First-principles data

cubic ordered HfSi0.25Ge0.75 (Pm-3m)
functional: r²SCAN
mean density of states in a window of roughly ±0.4 eV centred on E_F: 0.231 states/eV per atom
VRH shear modulus G: 54.36 GPa
Young's modulus (Voigt–Reuss–Hill average): 142.3 GPa
alloy formation enthalpy from the Fm-3m parent compounds HfSi and HfGe: 1.225 meV atom⁻¹
ν_VRH: 0.309
speed of sound (longitudinal, polycrystalline): 4.397 km s⁻¹

cubic FeSi2 (Fm-3m), (1 1 0) face, 9.4 Å film
functional: WC
work function φ: 4.81 eV
observed: FeSi2 (Cmce): work function = 4.7 eV (film, ultraviolet photoelectron spectroscopy)

scheelite VLuO4
functional: r2SCAN+D3(BJ)-ATM
calculated band gap E_g: 3.08 eV
observed: VLuO4 (I41/amd): optical gap = 3.76 eV (at an unstated temperature, by optical absorption, on a single crystal)

rhombohedral Al4Ni2Mn (R-3m)
functional: r²SCAN
mean density of states in a window of roughly ±0.4 eV centred on E_F: 0.379 states/eV per atom
spin polarization P close to the Fermi level: -13.93 %
maximum spin magnetic moment on a single atom: 3.367 Bohr magnetons

tetragonal ZnNi4Y2As3 (P-4m2)
functional: PBEsol
mean density of states in a window of roughly ±0.4 eV centred on E_F: 0.552 states/eV per atom

rhombohedral Ti2CAs (R-3m), Nb(Ti) defect, 1 in 14
functional: MACE-MPA-0 (machine-learned potential)
substitution energy E_sub: 0.60 eV

triclinic Pd2Ir19Hf14Sc14 (P1), far pair
functional: PBEsol
mean density of states in a window of roughly ±0.4 eV centred on E_F: 0.456 states/eV per atom

orthorhombic BiF3 (Pnma), (1 0 0) face, 13.0 Å film
functional: PBEsol
calculated direct band gap: 4.314 eV